vdW-DF2 run on TiSn₃S₄Se₄ in Pm, monoclinic, Sb replacing Sn (Sb_Sn) (site 3 of 3), 1 out of 6 (remark: doubtful: it includes the strain energy of another functional's geometry) finished: substitution energy = 0.59 eV
HSE03 run on K₃InBr₄ (1 0 0) in I4/mmm, tetragonal, 9.8 Å thick layer finished: electron affinity (EA) = 1.77 eV
r²SCAN+D3(BJ) run on Ir₂O₂F₃ (0 0 1) in C2/c, monoclinic, 10.8 Å thick layer finished: theoretical E_gap = 0.00 eV
DFT (PBEsol) run on BaMg₂Zn₂Ge₂ (112̄0) in R3̄m, rhombohedral, 8.9 Å thick layer finished: surface formation energy = 0.66 J/m^2
r2SCAN meta-GGA run on ScTa4Fe5 in P4/mmm finished: net magnetization = 0.33 μB/atom
HSEsol run on Hf₄RuZn₃ (1 1 0) in P4/mmm, tetragonal, 11.5 Å thick layer finished: density of states within about 0.2 eV of the Fermi energy = 0.554 states/eV per atom
LDA+SOC run on Ti₅Ge (0 1 0) in Cmmm, orthorhombic, 19.1 Å thick layer finished: density of states within about 0.2 eV of the Fermi energy = 1.440 states/eV per atom
HSE06 hybrid DFT run on KH₈N₃ in C222₁, orthorhombic finished: cell parameter a = 7.129 Å, cell length b = 9.953 Å, c-axis length = 6.691 Å; vs expt.: a = 6.839, b = 9.953, c = 6.59 Å (on the paper's own axes)
DFT (PBEsol) run on ordered W₀.₅Mo₁.₅N in P4̄m2, tetragonal, neutral missing W atom (v_W), 24-atom host supercell finished: density of states within about 0.4 eV of the Fermi energy = 0.557 states/eV per atom
HSE06 hybrid DFT run on BeAg₂I₄ in I4̄2m, tetragonal finished: mean atomic volume = 36.3 A^3/atom
r2SCAN meta-GGA run on CuGePS in R3m finished: cell parameter a = 3.748 Å, c-axis length = 18.46 Å
vdW-DF-cx run on ordered Ta₂W₂.₅Mo₀.₅ in P4/mmm, tetragonal finished: density of states within about 0.4 eV of the Fermi energy = 0.580 states/eV per atom
DFT (PBEsol) run on LaYAu₄, film, in (101) orientation,, thickness of about 10 Å, with substitution of the outermost Au by Ag finished: density of states within about 0.2 eV of the Fermi energy = 0.552 states/eV per atom
rVV10 run on ordered In₀.₆₂₅Ga₀.₃₇₅Se in P3m1, trigonal, Zn replacing In (Zn_In) (site 5 of 5), 1 out of 15 finished: theoretical electronic gap between occupied and empty levels = 0.000 eV
EAM (force field) run on FePdNi in I4mm, tetragonal finished: G_H = 40.51 GPa, Hill-averaged Young's modulus = 111.4 GPa, single-crystal elastic constant C11 = 224.0 GPa, single-crystal elastic constant C12 = 97.11 GPa, single-crystal elastic constant C13 = 143.4 GPa, single-crystal elastic constant C33 = 147.0 GPa
r2SCAN meta-GGA run on TiNbMo₄Ru₂ (101̄0) in R3̄m, rhombohedral, 6.4 Å thick layer finished: density of states within about 0.2 eV of the Fermi energy = 0.917 states/eV per atom
HSE06 hybrid DFT run on YScN₂ in Pmm2, orthorhombic, Sb replacing N (Sb_N) (site 6 of 8), 1 out of 16 finished: theoretical maximum gap around the Fermi energy = 0.459 eV, theoretical electronic gap between occupied and empty levels = 0.459 eV
BEEF-vdW run on Pt5Cu7 in C2/m, (010) surface, 12.1 Å film (remark: doubtful: it includes the strain energy of another functional's geometry) finished: surface formation energy = 1.57 J/m^2
HSE06 hybrid DFT run on HfPd₁₄Al in P4/mmm, tetragonal, neutral C interstitial (Cᵢ), 32 atoms per supercell, pure elements as reference (remark: doubtful: it includes the strain energy of another functional's geometry) finished: ΔE_f = 0.41 eV
DFT (PBEsol) run on Ti3CuPt2 in P4/mmm finished: bulk elastic modulus = 189 GPa
LAK run on TiN, Sc replacing Ti (Sc_Ti), doped with 6.25% scandium finished: density of states within about 0.4 eV of the Fermi energy = 0.389 states/eV per atom
AM05 run on scheelite-type RbReO₄ (0 0 1), 9.7 Å thick layer finished: electron affinity (EA) = 3.09 eV
DFT (PBEsol) run on Y₇Pd₂S₂, film, in (010) orientation,, ≈15-Å-thick layer, indices in the ordered crystal's lattice basis finished: cell parameter a = 3.802 Å, cell length b = 9.118 Å, mean nearest-neighbour (NN) spacing = 2.791 Å, thickness excluding van der Waals radii = 13.16 Å
PET-OMat-S (machine-learned potential) run on Mg₇Au₂In in I4/mmm, tetragonal, neutral missing In atom (v_In), 50 atoms per supercell, pure elements as reference finished: ΔE_f = 1.34 eV
DFT (PBEsol) run on scheelite-type HfGeO₄, Cu replacing Hf (Cu_Hf), 1 out of 8 finished: total magnetic moment per cell = 2.963 μB, highest spin moment of any atom = 0.894 μB
r2SCAN meta-GGA run on Mg4CuO5 in I4/mmm, Li substituting for Cu, 1 in 5 finished: cell parameter a = 2.978 Å, c-axis length = 20.83 Å, average distance from the impurity site to the 6 nearest atoms = 2.151 Å, volume change per atom = -0.633 %
HSE06 hybrid DFT run on benitoite-type BaSi₄O₉ finished: theoretical maximum gap around the Fermi energy = 6.187 eV, theoretical electronic gap between occupied and empty levels = 6.187 eV
DFT (PBEsol) run on ordered In₀.₅Al₀.₅S in C2/m, monoclinic finished: density of states within about 0.4 eV of the Fermi energy = 0.068 states/eV per atom
r²SCAN+SOC run on RuPdGa2 in Fm-3m, (110) surface, 4.3 Å film finished: density of states within about 0.2 eV of the Fermi energy = 0.559 states/eV per atom
vdW-DF-cx run on Cd₃ZnTe₂Se₂ in C2, monoclinic finished: orientationally averaged effective hole mass (harmonic average) = 0.169 m0, G_H = 13.52 GPa, Hill-averaged Young's modulus = 37.08 GPa, largest normal-mode wavenumber at the simulation cell's Brillouin-zone center = 207.0 1/cm, ν_VRH = 0.371, longitudinal wave velocity of the polycrystalline aggregate = 3.429 km/s
DFT-LDA run on HfInSe₂ (112̄0) in R3m, rhombohedral, 3.6 Å thick layer (remark: doubtful) finished: workfunction = 4.25 eV
DFT (PBEsol) run on RbTl₂Tb₃S₆ in C2/m, monoclinic finished: volumetric mass density = 6.279 g/cm³, mean nearest-neighbour (NN) spacing = 2.843 Å, cell parameter a = 6.923 Å, cell length b = 11.99 Å, c-axis length = 7.765 Å, β (conventional cell) = 107.3 deg